Simulation summary

We ran r²SCAN on CsZr4O3N3 (space group P21/m) and found that its shear modulus G is 33 GPa and its tensile modulus is 88 GPa.

We ran r²SCAN on Ni4Zn2GaGe (space group P4/mmm) and found that its atomic volume is 11.8 Å³/atom.

We ran r2SCAN+rVV10 on Na5TaWSe8(112) surface (space group P-4) (remark: perhaps lowered by a distortion) and found that its specific surface energy is 0.32 J/m².

We ran r²SCAN on lutetium hafnate (space group C2/m) (remark: no self-trapped carrier was found) and found that its electron self-trapping energy is 0.00 eV and its energy gain from electron self-localization on a metal or metalloid atom is 0.00 eV.

When Mg2C3 (space group C2/m) is calculated with r²SCAN, the atomic volume is 10.8 Å³/atom.

We ran r²SCAN on Lu3ScO6 (space group R-3) and found that its bulk modulus B_0 is 168 GPa.

When Ti8ON3 (space group C2/m) is calculated with r²SCAN, the atomic volume is 12.3 Å³/atom.

We ran HSE06 on K3NaMgCl6 (space group R-3c) and found that its calculated smallest direct band-gap energy E_g,dir is 6.71 eV.

When niobium disilicide (space group C222) is calculated with r²SCAN, the bulk modulus B_0 is 182 GPa. In the lab, NbSi2 (P6222) shows a bulk modulus of 191.5 GPa (single crystal, resonant ultrasound spectroscopy).

When Ag2CdGeTe2Se2 (space group C2) is calculated with HSE06, the calculated bandgap is 0.79 eV.

We ran HSE06 on Ti3Te2O12 (space group R-3) and found that its formation energy from the elements is -2.07 eV per atom.

When Ir3O7 (space group C2/c) is calculated with r²SCAN, the calculated bandgap is 0.00 eV.